DFT results

Calculations on Sr3Ga3N5 in P-1 with HSE06 hybrid DFT yield a total magnetic moment per atom of 0.0 Bohr magnetons per atom.

Calculations on orthorhombic SrPtO$_3$ in Cmcm, orthorhombic with r2SCAN meta-GGA yield an electronic part of the relative permittivity at the r²SCAN level of 6.58.

Calculations on tetragonal YSc$_2$Rh$_4$Al in P4/mmm, tetragonal (spin-orbit: if heavy) with r2SCAN meta-GGA yield an Allen-Dynes logarithmic average frequency ω$_{ln}$ (r2SCAN, any SOC correction included) of 16.8 meV and a λ × mean-squared phonon energy of 48 meV².

Calculations on monoclinic Sc$_3$TiN$_3$ in Cm, monoclinic with r2SCAN meta-GGA yield an average volume per atom of 13 Å³ per atom.

Calculations on cubic TiVTc$_2$ in Fm$\bar{3}$m, cubic with PBEsol with the coupling to phonons yield a Sommerfeld coefficient of 9.72 mJ/(mol K²).

With r2SCAN+rVV10, we obtain for CaHf3S6 in I41/amd a middle principal plasma frequency normalised by the highest of 1, a solar absorptance α$_s$ (flat surface) of 68 %, a daylight transmittance at a film thickness of 10 nm of 83 %, a plasmonic quality factor −ε$_1$/ε$_2$ at 633 nm of 0.00, a reflectance (633 nm) of 11 % and a difference in %R between polarizations (λ = 633 nm) of 4 points.

When Sr3P2 (phase not stated) is measured, the density is 2.68 g/cm³. With r2SCAN+rVV10, we obtain for tetragonal Sr$_3$P$_2$ in I$\bar{4}$2d, tetragonal a ρ of 3.59 g/cm³, an energy relative to competing phases of -24 meV/atom and a cohesive energy of the solid of 3.86 eV atom⁻¹.

With Boltzmann equation in PET-MAD, on a structure that the potential relaxed and DFT didn't, we obtain for triclinic Pb$_5$Bi$_4$Sn$_2$Te$_{11}$Se$_2$ in P$\bar{1}$, triclinic (temperature: 300) a coherence fraction κ$_C$/κ$_L$ at 300 K (MLIP, BTE) of 38.07 %, a proportion of heat-carrying phonon scattering due to 4-phonon interactions at 300 K (Peierls-Boltzmann equation, machine-learning force field) of 8.9 %, a Λ at κ$_{cum}$/κ$_L$ = 0.5 (MLP-based phonon BTE, 300 K) of 17.7 nm, an a-axis lattice thermal conductivity at 300 K (BTE, machine-learned potential) of 0.70 W/mK, a lattice thermal conductivity along the b axis at 300 K from the Boltzmann transport equation with a machine-learning potential of 0.68 W/mK and a lattice thermal conductivity κ$_L$ in the c direction at 300 K from the phonon BTE with a machine learning interatomic potential of 0.65 W/mK.

Calculations on trigonal Rb$_2$Sc(HPO$_3$)$_2$Cl in P$\bar{3}$m1, trigonal with r2SCAN meta-GGA yield a formation energy from the elements of -2.3 eV atom⁻¹.

Calculations on orthorhombic Li$_2$GeSiO$_2$N$_2$ in Pmn2$_1$, orthorhombic with G₀W₀@r2SCAN yield an electron energy at the onset of rapid impact ionization from G0W0 of 11.9 eV, a computed G₀W₀ QP energy gap taken as input to the ionization rates of 3.86 eV, a hole energy at the onset of rapid impact ionization from G₀W₀ of 14.7 eV and a G0W0 electron lifetime at 15 eV above the CBM of 2.99 fs.

With DFT (PBEsol), we obtain for monoclinic V$_3$B$_8$ in C2/m, monoclinic a formation energy from the elements of -0.6 eV atom⁻¹.

With HSE06 hybrid DFT, we obtain for PbTiO3 in R3m a total magnetic moment per atom of 0.0 Bohr magnetons per atom.

Calculations on TiV2B6 in Cmmm with DFT (PBEsol) yield a formation energy from the elements of -0.9 eV atom⁻¹.

Calculations on rhombohedral LaIn(BO$_3$)$_2$ in R$\bar{3}$, rhombohedral with r2SCAN meta-GGA yield a shear elastic modulus of 48 GPa and a Young modulus of 131 GPa.

With r2SCAN meta-GGA, we obtain for orthorhombic ScMgB$_4$ in Cmmm, orthorhombic a total magnetic moment per atom of 0.0 Bohr magnetons per atom.

Calculations on tetragonal Be$_2$SiSe$_4$ in I$\bar{4}$2m, tetragonal with r2SCAN meta-GGA yield a ρ of 4.24 g/cm³, an energy relative to competing phases of 42 meV/atom and a cohesive energy of the solid of 3.92 eV atom⁻¹.

With anisotropic Eliashberg theory in r2SCAN, we obtain for orthorhombic V$_3$N in C222$_1$, orthorhombic (spin-orbit: if heavy) a T$_c$ (anisotropic Eliashberg, r2SCAN, any SOC correction included) of 1.3 K.

Calculations on monoclinic ZnAl$_3$ZrN$_5$ in P2$_1$, monoclinic with DD-RSH-CAM with spin-orbit coupling yield a computed E$_g$^dir − E$_g$ (DD-RSH-CAM) of 0.33 eV.

Calculations on FePd2Be15 in P3m1 with DFT (PBEsol) yield a largest site-resolved magnetic moment of 0.60 μ_B, a magnetization of 0.05 T, a magnitude of the spin polarization at the Fermi level of 39 % and an energetic preference for ferromagnetism over the lowest-lying alternative ordering of 6 meV per magnetic atom.

Measurements on MgSiP2 (I-42d) find a band gap of 2.34 eV (chalcopyrite, UV-vis-NIR transmittance). Calculations on chalcopyrite MgSiP$_2$ with r2SCAN+rVV10 yield a computed E$_{gap}$ of 1.5 eV.

Calculations on rhombohedral RuOs$_3$Si$_4$ in R3, rhombohedral with r2SCAN meta-GGA yield a TD-DFT reflectivity R at λ = 58.4 nm of 38.0 %, a TD-DFT reflectivity R at λ = 30.4 nm of 1.15 %, an inverse absorption coefficient α⁻¹ at 58.4 nm from time-dependent density functional theory of 7.0 nm and an inverse absorption coefficient α⁻¹ at 30.4 nm from time-dependent density functional theory of 23.6 nm.

With HSE06 hybrid DFT, we obtain for Bi2O3 in R-3c a total magnetic moment per atom of 0.0 Bohr magnetons per atom.

Calculations on TaVO5 in P21/c with r2SCAN+U+rVV10 yield a shear elastic modulus of 38 GPa and a Young modulus of 85 GPa.

Calculations on Sr2AgCu2V3O12 in C2/c with r2SCAN+U yield a formation energy from the elements of -2.1 eV atom⁻¹.